First-principles data

Crystal; Symmetry; Case; Theory; Theoretical E_g [eV]; experimental value
r-BN; -; at 1.5 GPa; DFT (LDA); 3.90; BN (3-layer polytype, R3m) at ambient pressure: optical gap 5.95 eV (8 K, micro-photoluminescence)
BrF5; Cmc2_1, No. 36; -; HSE06+D3; 5.58; -
Mn5CuGe2; Amm2; -; DFT-HSE06; 0.00; -
ordered Ba0.75Sr0.25Mg; P4/mmm, No. 123; uniaxial [001] strain of -1.5%; DFT-HSE06; 0.00; -
ordered HgS0.75Te0.25; Pm, No. 6; -; vdW-DF3-opt2; 0.00; -
Hg3Zn3SSe5; P3m1, No. 156; biaxially strained by +3.6% in the (0001) plane, cell otherwise fixed; DFT (LDA); 0.00; -
ZrNbRu2Co2; Imm2, No. 44; -; DFT-PBEsol; 0.00; -
Zr3S2Se2Te2; P-3m1, No. 164; -2% equibiaxial strain in (0001); HSE06+D3(BJ); 0.00; -
MgZn2O3; P-3m1, No. 164; +1.6% equibiaxial strain in (0001); DD-r2SCANH; 4.09; MgZn2O3 (alloy, P63mc): band gap 3.99 eV (film, optical transmission)
PtAuO2; P2/m, No. 10; uniaxial [001] strain of -2%; DFT-PBEsol; 0.00; -
pyrite-type NiF2; -; FM configuration; evGW0@r2SCAN; 6.99; NiF2 (P42/mnm): band gap 9.0 eV
Sc3Zn2In; P4/mmm, No. 123; -; DFT-HSE06; 0.00; -
Gd3Pt2AuIn3; P-62m, No. 189; constrained to the La3Pt2AuIn3 lattice; PBEsol+SOC; 0.00; -
α-Mg2C3; -; +1% equibiaxial strain in (001); DFT-HSE06; 2.33; -
SrCaGeO4; Cmcm; -; EV93; 3.36; -
Nb6NiAu; Pm-3, No. 200; -; HISS+SOC; 0.00; -
TlNbOBr4; C2, No. 5; -; B1WC; 1.92; -
ordered Mg0.5Cd0.5Se; R-3m, No. 166; -; GLLB-SC; 1.66; -
Ta2TiSiC4; P3m1; P3m1 order with 40% unlike pairs; DFT-HSE06; 0.00; -
VCoGe; P4_2/mmc, No. 131; -; LAK; 0.20; -
ordered Cd0.25Hg0.75S0.5Te0.5; R3m, No. 160; uniaxial [1-100] strain of +1%; vdW-DF-C09; 0.00; -
KLiSn4Cl10; I422; at 1.5 GPa; revTPSS; 2.88; -
C6H2I2N2O; P2_12_12_1, No. 19; -; DD-r2SCANH; 3.53; -
Fe4PtPd3; P4/mmm, No. 123; constrained to the Fe4CoPd3 lattice; DFT-PBEsol; 0.00; -
Co4AgCu; Amm2, No. 38; -; HISS; 0.00; -
ordered BaCl1.5Br0.5; P-3m1, No. 164; -; DFT-PBEsol; 3.51; -
Pb3WO6; Fm-3m, No. 225; at 3 GPa; DFT (LDA); 0.00; -
Co4Pd3Ni3; P3m1; -; HISS; 0.00; -
wurtzite GaP; P6_3mc, No. 186; at 2 GPa; DFT-HSE06; 2.21; GaP (P63mc): band gap 2.19 eV (nanostructure, film, 10 K, photoluminescence excitation)
La3Si2; P4/mbm; -; DFT-HSE06; 0.00; -
Pt4TiSSe9; P3m1; -; SG4; 0.00; -
ordered Zn2Sn0.5Ge0.5O4; C2/m, No. 12; -; DFT-HSE06; 2.96; -